Computed values

[r2SCAN+D3(BJ)] monoclinic C6H4S4 (No. 14), at p = 6 GPa: V/N = 10.9 Å^3/atom; vs experimental value: C6H4S4 (P21/c) at ambient pressure: volume 13.96 Å³/atom (150 K, diffraction)
[rSCAN] cubic Cd3In (No. 221), (001) biaxial strain, ε = +2.4%: V/N = 23.4 Å^3/atom
[DFT-HSE06] cubic HfTa (No. 221), (001) biaxial strain, ε = -0.75%: V/N = 20.3 Å^3/atom
[DFT-r2SCAN] tetragonal Ba2Ag4CuGe3 (No. 115), (001) biaxial strain, ε = +1%: V/N = 22.9 Å^3/atom